First-principles data

* L10 AgAu, under biaxial strain of +1% in the (100) plane: PBE frequency of the lowest Γ-point optical mode (negative values denote imaginary frequencies) 83.27 cm⁻¹
* Zr2Nb4C3N3 in P3m1, +1.2% biaxial strain in the (10-10) plane: SevenNet-0 (machine-learned potential) E(ε) − E(0) 4.060 meV per atom, average in-plane stress (σ_xx + σ_yy)/2 (tensile > 0) 4.617 GPa
* B2 ScRu in Pm-3m: PBEsol volume per atom 15.9 A^3/atom [lab value: volume 16.43 Å³/atom (diffraction)]
* AgCoFePb in F-43m: EAM (force field) frequency of the lowest Γ-point optical mode (negative values denote imaginary frequencies) 124.8 cm⁻¹
* Ge2Sc2Te5 in P-3m1, under biaxial strain of +3% in the (0001) plane: vdW-DF-C09 calculated minimum direct band gap 0.641 eV
* HfZr2S5Se in P3m1: PBE+D3(BJ) length of lattice vector a 3.638 angstrom, lattice parameter c 17.34 angstrom, density ρ 5.014 g/cc, mean nearest-neighbour distance 2.563 angstrom
* SiGe in R-3m, +2% uniaxial strain along [11-20], other dimensions held: GFN1-xTB (tight binding) frequency of the lowest Γ-point optical mode (negative values denote imaginary frequencies) 66.18 cm⁻¹
* KMnSb in P4/nmm: r2SCAN+rVV10 largest atomic spin magnetic moment 4.204 μB [lab value: ordered moment 4.1 μB (powder, for Mn, 11 K, neutron diffraction)]
* Ga2MnS4, sheet, +2.25% in-plane biaxial strain: PBE net magnetic moment μ 0.64 μ_B/atom
* As3BiFe4Li4 in P4mm, collinear AFM, moments changing sign from one (100) plane to the next: AM05 net magnetic moment μ 0.00 μ_B/atom
* AgCr2K3O8 in P-3m1, using the K3NaCr2O8 cell parameters: PBE mean nearest-neighbour distance 1.941 angstrom, mean Ag-site bond distance (CN = 6) 2.413 angstrom
* Al3GdPt2 in P6/mmm: PBE+U net magnetic moment μ 0.40 μ_B/atom
* Al2O3 in R-3: PBEsol volume per atom 9.0 A^3/atom [lab value: Al2O3 (R-3c): volume 8.47 Å³/atom (diffraction)]
* PbBi2SnO6 in R3: LDA static ε_r 35.4
* cooperite (PtS), +1.5% equibiaxial strain in (100), other strain components zero: PBEsol (remark: without LO-TO splitting) maximum zone-center phonon frequency (no LO-TO splitting) 448 cm⁻¹
* CdSSnTe in R3m: TPSS hole eff. mass (directional harmonic avg.) 0.479 mₑ